First-principles data

DFT-HSE06 predicts that germanium dichloride (space group P2_12_12_1, No. 19) has a computed E_gap of 3.3 eV.
Measurements on unstrained Cd0.75Zn0.25O (alloy, Fm-3m) find an optical gap of 2.8 eV. DFT-r2SCAN gives ordered Cd0.75Zn0.25O (space group P-43m, No. 215) (biaxial ε∥ = +1%, (110) plane) a computed E_gap of 0.2 eV.
DFT-HSE06 gives MnFe2Al (space group Fm-3m, No. 225) (constrained to the MnFe2Ga lattice) a computed E_gap of 0.0 eV.
DFT-r2SCAN gives Mg2ZnAs2 (space group P3m1, No. 156) (biaxial ε∥ = -1.5%, (0001) plane) a computed E_gap of 1.0 eV.
TM gives Zr2PbO2 (space group I4/mmm, No. 139) a computed E_gap of 0.0 eV.
DFT-PBEsol gives PtAg2Cu4 (space group I4/mmm) a computed E_gap of 0.0 eV.
As measured, MgO (Fm-3m) has a band gap of 7.77 eV. M11-L predicts that rocksalt magnesium oxide has a computed E_gap of 5.6 eV.
DD-r2SCANH+SOC gives Zn5S2SeTe2 (space group Cm) (+1% biaxial strain in the (001) plane) a computed E_gap of 2.2 eV.
DD-RSH-CAM+SOC predicts that Cs2KZrOH5 (space group I4mm, No. 107) (uniaxial strain ∥ [100]: +1%) has a computed E_gap of 4.7 eV.
DFT-r2SCAN predicts that Ca2AuCuP2 (space group P-6m2, No. 187) (+1% biaxial strain parallel to (10-10), zero out-of-plane strain) has a computed E_gap of 0.0 eV.
DSH gives Mg3Y2O6 (space group R3m, No. 160) a computed E_gap of 5.3 eV.
MGGAC gives NiAuTe (space group F-43m) a computed E_gap of 0.0 eV.